PET-MAD-S 1.6+D3(BJ) (machine-learned potential) run on Al2SeS (R3m) finished: lowest optical phonon frequency at Γ (imaginary shown as negative) = 79.14 cm⁻¹
TM run on InZn2AgS4 (I-42m) finished: me* = 0.15 m_e
PET-OMAD-S (machine-learned potential) run on La2ScSnN (P4/mmm) finished: compression modulus = 76 GPa
SCAN run on Co2Mn2YLaP4 (C222) (remark: doubtful: it includes the strain energy of another functional's geometry) finished: formation enthalpy = -0.95 eV atom⁻¹
optB88-vdW run on OsRbCsO2F4 (Cm), -3% (001) biaxial strain finished: calculated band gap = 1.26 eV
r2SCAN meta-GGA run on YbNi4Zn (F-43m), on the lattice of YbNi4Au (remark: 4f moments left out) finished: maximum local spin moment = 0.397 μ_B
DFT (PBEsol) run on Sn2Ag2LaSr (P-3m1) finished: compression modulus = 51 GPa
DFT (PBEsol) run on ZnLiRbO2 (P3m1), fixed KLiZnO2 cell finished: static relative permittivity = 9.1
HSE03 run on MnIrCaSi2 (I-4m2) finished: calculated band gap = 0.00 eV
PET-OMat-S (machine-learned potential) run on SnCuNi2 (I4/mmm) finished: Hill shear modulus = 45.83 GPa, aggregate Young's modulus Y (VRH) = 124.7 GPa, single-crystal elastic constant C11 = 209.2 GPa, single-crystal elastic constant C12 = 96.38 GPa, single-crystal elastic constant C13 = 140.3 GPa, single-crystal elastic constant C33 = 171.6 GPa
PET-OMat-S (machine-learned potential) run on NbMg4O5 (I4/m) finished: lowest optical phonon frequency at Γ (imaginary shown as negative) = 169.0 cm⁻¹
SCAN+rVV10 run on LuCoC2 (Amm2), +0.75% shear strain between [001] and [010] (remark: doubtful) finished: average Fermi velocity = 2.546 10⁵ m/s
HSE06 hybrid DFT run on AgK2I2Br (Immm), fixed K2NaI2Br cell finished: calculated lowest direct band-gap energy E_dir = 3.420 eV
MACE-MPA-0 (machine-learned potential) run on SnAu2Ba2 (Immm), -3% (100) biaxial strain finished: volume = 30.4 Å³ per atom
OFR2 run on L12-ordered AgCu3 finished: density of states within about 0.2 eV of the Fermi energy = 0.307 states/eV per atom
DSH run on Ruddlesden-Popper strontium orthotitanate (I4/mmm), +1.5% biaxial strain in (110), no Poisson relaxation finished: calculated band gap = 4.64 eV; vs measured: unstrained Sr2TiO4 (I4/mmm): band gap 3.25 eV (powder, photoelectrochemical photocurrent spectrum)
SevenNet-l3i5 (machine-learned potential) run on Mo4RuNb (Cmm2) finished: lowest optical phonon frequency at Γ (imaginary shown as negative) = 30.05 cm⁻¹
PET-OMat-S (machine-learned potential) run on PdMn2Ge (P4/mmm) finished: single-crystal elastic constant C44 = 82.90 GPa, Hill-averaged Poisson ratio = 0.284, aggregate compressional wave velocity VP = 4.383 km/s, isotropic aggregate VS = 2.406 km/s, Debye temperature ΘD from the average sound velocity = 332.3 K
PBEsol+DMFT run on NbW3Se7Te (P3m1) finished: largest paramagnetic-state d-shell local moment at long times = 0.221 μ_B, largest instantaneous d-shell moment m_inst = 1.711 μ_B, ratio of the quasiparticle effective mass to the band mass = 1.129
HSE06 hybrid DFT run on ZnAuZr2 (Cmmm) finished: compression modulus = 120 GPa
rSCAN run on Ru2TaSi (P4/mmm), fixed WRu2Si cell finished: density of states within about 0.2 eV of the Fermi energy = 0.675 states/eV per atom, average Fermi velocity = 5.049 10⁵ m/s
HSE06 hybrid DFT run on Mg3Cu2Sn (P4/mmm) finished: compression modulus = 56 GPa
DFT (PBEsol) run on NiIrMnNb (Pmmm) (remark: without LO-TO splitting) finished: highest Γ-point phonon frequency = 259 cm⁻¹
HSE06 hybrid DFT run on AlGa2BSb4 (R3m) (remark: doubtful: it includes the strain energy of another functional's geometry) finished: formation enthalpy = 0.02 eV atom⁻¹
r2SCAN meta-GGA run on BeCdSe2 (Cm), at 0.5 GPa finished: volume = 22.1 Å³ per atom
B3PW91 run on HgCuAgGeS4 (I-4) finished: calculated band gap = 1.38 eV
CHGNet 0.3.0+D3(BJ) (machine-learned potential) run on LaF2Cl (R-3m) finished: volume = 18.6 Å³ per atom
r²SCAN+SOC run on GaPt2Zr (P6_3/mmc) finished: formation enthalpy = -1.08 eV atom⁻¹
MACE-MPA-0 (machine-learned potential) run on BiRbSeTe (R3m) finished: formation enthalpy = -0.72 eV atom⁻¹
DFT (PBEsol) run on NbZrGe2O8 (Immm), at p = 5 GPa finished: density of states within about 0.4 eV of the Fermi energy = 0.143 states/eV per atom
SG4 run on YAlCO (R-3m) finished: me* = 0.37 m_e
DFT (PBEsol) run on AgCu2Pt (Ama2) finished: formation enthalpy = 0.01 eV atom⁻¹